Calculations on Ag2GeTe3 (Cmc21) with HSE06 yield a m_e* of 0.09 m_e. With PET-OMat-S+D3(BJ) (machine-learned potential), we obtain for Ti2Au2AlTl (P-4m2) a volume of 19.6 Å3/atom. Calculations on the (010) face of Zn6Ni5Ir (Cmmm) (12.2 Å thick) with HSE06 (remark: doubtful: it includes the strain energy of another functional's geometry) yield a surface energy of 1.63 J m-2. With r²SCAN, we obtain for IrGaGe2 (Cmcm) a volume of 16.5 Å3/atom. With HSEsol, we obtain for a neutral titanium vacancy (V_Ti) (site 2 of 3) in Ti5NbSi6 (Immm) (periodic cell with 24 atoms) a density of states N(E) averaged over approximately E_F ± 0.4 eV of 0.438 states/eV per atom. With r²SCAN, we obtain for N substituting for O (next to 1 Ti and 2 W) in HfWTi2O8 (P-4m2) (3.12% N) an a of 3.897 Å, a lattice constant c of 9.614 Å, an average distance from the dopant site to its 3 nearest neighbors of 1.937 Å and a relative change in mean atomic volume of 2.476 %. With HISS, we obtain for a neutral C vacancy in K2CO3 (P21/c) (24-atom cell) a calculated widest gap in the density of states around E_F of 5.105 eV and a calculated energy of the lowest unoccupied state relative to the highest occupied state of 5.105 eV. Calculations on NiO2F (C2221) with r²SCAN (remark: without LO-TO splitting) yield a highest optical phonon frequency at Γ of 1076 cm^-1. With MS2, we obtain for LaB8 (P6/mmm) a density of states N(E) averaged over approximately E_F ± 0.4 eV of 0.410 states/eV per atom. Calculations on the (100) face of PdMgSr (Pnma) (11.3 Å thick) with r²SCAN yield a surface energy of 0.89 J m-2. Calculations on the (11-20) face of Nb3TiCN3 (R3m) (7.7 Å thick) with r²SCAN yield a density of states N(E) averaged over approximately E_F ± 0.2 eV of 0.354 states/eV per atom. Calculations on the (110) face of HfTe2Cl2 (C2/m) (10.7 Å thick) with WC yield a calculated band gap of 0.00 eV. Calculations on a neutral titanium vacancy (V_Ti) (12-fold site) in Ti2As (P31m) (periodic cell with 54 atoms) with PBEsol yield a density of states N(E) averaged over approximately E_F ± 0.4 eV of 0.780 states/eV per atom. With HSE06, we obtain for a neutral germanium-on-titanium antisite (Ge_Ti) (10-fold site) in ZnTi4Ge7 (I-4m2) (periodic cell with 48 atoms) a density of states N(E) averaged over approximately E_F ± 0.4 eV of 0.333 states/eV per atom. Calculations on the (11-20) face of HgCaBr2 (R-3m) (4.1 Å thick) with MVS yield an electron affinity of 2.06 eV. With HSE06+D3(BJ), we obtain for MoWS3Se (P-3m1) a calculated widest gap in the density of states around E_F of 1.128 eV and a calculated energy of the lowest unoccupied state relative to the highest occupied state of 1.128 eV. With DD-RSH-CAM, we obtain for a neutral neon interstitial defect (Ne_i) in AlBaLiF6 (P312) (periodic cell with 27 atoms) a calculated widest gap in the density of states around E_F of 13.59 eV and a calculated energy of the lowest unoccupied state relative to the highest occupied state of 13.59 eV. Calculations on CaInAs (P4/nmm) with PET-OMAD-S (machine-learned potential) yield a ΔE_f of -0.72 eV per atom. Calculations on chlorine on the sulfur site (Cl_S) (next to 2 Hf and 1 V) in VZrHf2S8 (P2/m) (1 out of 16) with r2SCAN+D3(BJ) yield a density of states N(E) averaged over approximately E_F ± 0.4 eV of 0.172 states/eV per atom and a largest single-site spin moment (m_max) of 1.615 Bohr magnetons. Calculations on a neutral aluminum vacancy (V_Al) in Al2CuRh (Fm-3m) (periodic cell with 32 atoms) with r2SCAN+SOC yield a density of states N(E) averaged over approximately E_F ± 0.4 eV of 0.350 states/eV per atom. With PET-OMat-S (machine-learned potential), we obtain for a neutral strontium vacancy (V_Sr) (next to 5 Pd and 3 Si) in Pd3Sr3Si (P-1) (28-atom supercell, elemental reference states) an E_f of 1.91 eV. Calculations on the (100) surface of KAu3Sn3 (Pmmn) (9.3 Å film) with r²SCAN yield a surface energy of 0.49 J m-2. With HSE06, we obtain for the (100) surface of YTe2 (P4/nmm) (11.0 Å film) (remark: doubtful: it includes the strain energy of another functional's geometry) a surface energy of 0.46 J m-2. With r²SCAN, we obtain for rhombohedral CuScO2 an a of 3.224 Å and a lattice constant c of 17.10 Å. When CuScO2 (R-3m) is measured, a = 3.216, c = 17.089 Å (diffraction). With HSE06, we obtain for SnLaO2Br (Fmm2) a volume of 20.0 Å3/atom. With r2SCAN+SOC, we obtain for the (111) face of TaFr2Cl6 (Fm-3m) (18.0 Å thick) a vacuum work function of 3.21 eV. With rVV10, we obtain for a two-dimensional structure of NbSe2IBr (P-1) (2 ML) a m_e* of 1.83 m_e. Calculations on selenium on the oxygen site (Se_O) in antiperovskite SnBa3O (1 out of 8) with r²SCAN yield a substitution energy E_sub of 2.83 eV. Calculations on the (110) surface of W (Pm-3n) (8.0 Å film) with HSE03 yield a vacuum work function of 4.55 eV. Experimentally, W (bcc, Im-3m) has a work function of 5.25 eV (single crystal, (110) face, field emission retarding potential). With r²SCAN, we obtain for SnPb4SeTe4 (R-3m) (remark: doubtful) a m_e* of 0.15 m_e. With LDA, we obtain for niobium on the scandium site (Nb_Sc) (11-fold site) in AuIr2Sc4 (R-3m) (1 out of 16) a density of states N(E) averaged over approximately E_F ± 0.4 eV of 0.630 states/eV per atom. With AM05, we obtain for potassium on the calcium site (K_Ca) (6-fold site) in PdCa4O6 (R-3c) (1 out of 16) (remark: doubtful: it includes the strain energy of another functional's geometry) a substitution energy E_sub of 4.99 eV.